Q: What does GGA-PBE give for tetragonal Au2Sc (space group No. 139)?
A: The volume is 18.7 Å³/atom.

Q: What does GGA-PBE give for monoclinic C2N4Nb5Ta (space group No. 12) (-0.8% (010) biaxial strain)?
A: The volume is 10.9 Å³/atom.

Task: estimate the GGA-PBEsol result for TiSnS4 (space group Imma).
Answer: longest Sn–neighbour distance in the first coordination sphere 2.602 Å

As measured, unstrained CFKO3Sr (P-6m2) has a = 5.26, c = 4.696 Å (293 K, diffraction).
Task: estimate the GGA-PBEsol result for hexagonal CFKO3Sr (space group No. 187) (uniaxial strain ε = +1.5% along [0001]).
Answer: cell parameter a 5.226 Å, unit-cell edge length c 4.765 Å, density 3.030 g/cm^3, mean nearest-neighbour distance 1.842 Å, shortest bond length from O to its first coordination sphere 1.298 Å and longest O–neighbour distance in the first coordination sphere 1.298 Å

Task: estimate the r²SCAN result for LaLuAl2O6 (space group P-3m1).
Answer: hole effective mass (harmonic mean over directions) 2.008 m0

Q: What does GGA-PBEsol give for Sr2SnTiO6 (space group P4/mmm) (started as P4mm)?
A: The energy per atom referenced to the P4/mmm structure is 0.00 meV/atom.

Q: What does GGA-PBE give for PtPd5Si3 (space group Amm2)?
A: The DOS within ~0.2 eV of E_F is 0.206 states/eV per atom.

When unstrained MoP (P-6m2) is measured, the band gap is 0 eV (a metal, no gap).
Task: estimate the GGA-PBEsol result for hexagonal molybdenum monophosphide (uniaxial strain ε = -1% along [11-20]).
Answer: calculated band gap E_g 0.00 eV

Experiment gives Si0.5Ge0.5 (diamond-type random alloy, Fd-3m) a highest zone-centre phonon of 490 cm⁻¹ (film, 300 K, Raman scattering).
Q: What does DFT-LDA give for zinc-blende SiGe (space group F-43m) (at 2 GPa) (remark: without LO-TO splitting)?
A: The maximum zone-center phonon frequency (no LO-TO splitting) is 421 cm-1.

When unstrained GeTe (R3m) is measured, the optical gap is 0.8 eV (crystalline, approximate absorption edge, probably Burstein-shifted above the true gap).
Task: estimate the HSE06@PBE result for alpha-germanium monotelluride (-0.5% (11-20) biaxial strain).
Answer: calculated band gap E_g 0.56 eV

Task: estimate the GGA-PBE result for tetragonal Pb2ZrTiO6 (lead zirconate titanate 50/50) (space group No. 123) (remark: doubtful).
Answer: hole effective mass (harmonic mean over directions) 0.473 m0

Q: What does GGA-PBE give for ZnSnP2 (space group P-4m2)?
A: The lowest zone-center optical phonon frequency (negative if imaginary) is 79.84 cm-1.

Q: What does GGA-PBEsol give for tetragonal Li4NbO4 (space group No. 87) (at 16 GPa)?
A: The volume is 9.1 Å³/atom.

Q: What does GGA-PBEsol give for cubic KRu2S6 (space group No. 227) (at 8 GPa)?
A: The DOS within ~0.4 eV of E_F is 0.806 states/eV per atom.

Q: What does GGA-PBE give for a sheet of SnS?
A: The electron affinity χ is 3.15 eV.

Q: What does GGA-PBE give for Zn2SSe (space group P63mc) (+1% biaxial strain in the (0001) plane)?
A: The lowest zone-center optical phonon frequency (negative if imaginary) is 48.09 cm-1.